Simulation summary

| Compound | Space group | Case | Method | Remark | Result | experiment |
|---|---|---|---|---|---|---|
| ordered Mg₀.₇₅Cd₀.₂₅O | No. 25 | on the lattice of Mg3ZnO4 | r²SCAN | - | calculated smallest valence-to-conduction band gap at the same k-point 3.040 eV | - |
| CaMgSn2O6 | Imm2 | - | HSE06 | - | calculated smallest valence-to-conduction band gap at the same k-point 3.642 eV | - |
| rock salt cesium bromide | No. 225 | - | LDA | - | calculated smallest valence-to-conduction band gap at the same k-point 4.261 eV | CsBr (CsCl type, Pm-3m): band gap 7.3 eV (mostly low-temperature values) |
| AlSb | F-43m | +1.5% biaxial strain in the (110) plane | PBEsol | - | calculated smallest valence-to-conduction band gap at the same k-point 1.154 eV | unstrained AlSb (zincblende, F-43m): smallest direct gap 2.4 eV |
| PtBa₂O₄ | No. 55 | - | PBEsol | - | calculated smallest valence-to-conduction band gap at the same k-point 0.652 eV | - |
| ordered In₀.₆Al₀.₄As | No. 160 | +1.5% uniaxial strain along [0001] | evGW0@r2SCAN | - | calculated smallest valence-to-conduction band gap at the same k-point 0.965 eV | - |
| Na2ZrCl6 | R-3 | - | HISS+SOC | - | calculated smallest valence-to-conduction band gap at the same k-point 5.727 eV | - |
| ordered MgS₀.₆Se₀.₄ | No. 8 | +2.4% biaxial strain in the (001) plane | DD-PBE0 | - | calculated smallest valence-to-conduction band gap at the same k-point 4.514 eV | - |
| α-gallium(III) oxide | - | +3% uniaxial strain along [1-100] | WC | - | calculated smallest valence-to-conduction band gap at the same k-point 2.776 eV | unstrained Ga2O3 (corundum, R-3c): smallest direct gap 5.32 eV |
| BaTe | R3m | - | HSE06 | - | calculated smallest valence-to-conduction band gap at the same k-point 2.857 eV | - |
| PbSrF₄ | No. 166 | - | r²SCAN | - | calculated smallest valence-to-conduction band gap at the same k-point 5.455 eV | - |
| MoNb₂O₈ | No. 35 | - | HSE06 | - | calculated smallest valence-to-conduction band gap at the same k-point 2.954 eV | - |
| NaBrF₄ (sodium tetrafluorobromate(III)) | No. 82 | - | HSE06 | - | calculated smallest valence-to-conduction band gap at the same k-point 5.308 eV | - |
| stannite-type CdCu₂SiTe₄ | - | +2% biaxial strain in the (110) plane | evGW@r2SCAN | - | calculated smallest valence-to-conduction band gap at the same k-point 0.811 eV | - |
| ordered Mg₀.₅Hg₀.₅S₀.₂₅Te₀.₇₅ | No. 25 | - | HSE06 | - | calculated smallest valence-to-conduction band gap at the same k-point 1.155 eV | - |
| Pb₃ZrSr₄O₁₂ | No. 2 | - | HISS | - | calculated smallest valence-to-conduction band gap at the same k-point 2.765 eV | - |
| K₂TeCl₄I₂ | No. 87 | - | r²SCAN | - | calculated smallest valence-to-conduction band gap at the same k-point 2.457 eV | - |
| GaSb₂BP₄ | No. 6 | - | PBEsol | - | calculated smallest valence-to-conduction band gap at the same k-point 0.658 eV | - |
| PbCa₃S₄ | No. 123 | - | HSE06 | - | calculated smallest valence-to-conduction band gap at the same k-point 1.761 eV | - |
| SrZn2P2 | P-3m1 | at 6 GPa | r²SCAN | - | calculated smallest valence-to-conduction band gap at the same k-point 1.514 eV | SrZn2P2 (P-3m1) at ambient pressure: smallest direct gap 1.89 eV (powder, diffuse reflectance) |
| Tl₃TeBr | No. 12 | +3% biaxial strain in the (100) plane | GW (G0W0 from HSE06) | - | calculated smallest valence-to-conduction band gap at the same k-point 1.225 eV | - |
| AlAuS₂ | No. 194 | - | PBE0 | - | calculated smallest valence-to-conduction band gap at the same k-point 3.428 eV | - |
| In₂BiSbTe₆ | No. 6 | +3% biaxial strain in the (001) plane | LDA | doubtful: the gap is so narrow that the bands may be crossed or inverted | calculated smallest valence-to-conduction band gap at the same k-point 0.266 eV | - |
| Al₅In₂As₄Sb₃ | No. 160 | - | HSE06 | - | calculated smallest valence-to-conduction band gap at the same k-point 0.352 eV; hole eff. mass (directional harmonic avg.) 0.199 m_e | - |
| In4S4TeSe | Imm2 | +1.5% shear strain between [010] and [001] | LDA | - | calculated smallest valence-to-conduction band gap at the same k-point 1.379 eV | - |
| LiScPtSn | F-43m | +1% biaxial strain in the (001) plane | HSEsol | - | calculated smallest valence-to-conduction band gap at the same k-point 1.714 eV | - |
| Sc3AlN4 | C2/m | +1.5% biaxial strain in the (001) plane | LDA | doubtful: the gap is so narrow that the bands may be crossed or inverted | calculated smallest valence-to-conduction band gap at the same k-point 1.136 eV | - |
| Mg2SSe | P-4m2 | +1.2% uniaxial strain along [001] | DD-PBE0 | - | calculated smallest valence-to-conduction band gap at the same k-point 4.330 eV | - |
| AlIrTiMg | No. 216 | - | B3LYP | - | calculated smallest valence-to-conduction band gap at the same k-point 2.250 eV | - |
| fluorite calcium fluoride | - | -1.5% uniaxial strain along [110] | CAM-B3LYP | - | calculated smallest valence-to-conduction band gap at the same k-point 12.90 eV | unstrained CaF2 (fluorite, Fm-3m): smallest direct gap 11.7 eV (single crystal, Γ15-Γ1 interband transition, above exciton peak, reflection spectra) |
| TaTl₂KO₄ | No. 8 | - | HSE06 | - | calculated smallest valence-to-conduction band gap at the same k-point 4.112 eV | - |
| AsSb₃Se₄Te₂ | No. 160 | - | HSE06 | - | calculated smallest valence-to-conduction band gap at the same k-point 0.598 eV; hole eff. mass (directional harmonic avg.) 0.267 m_e | - |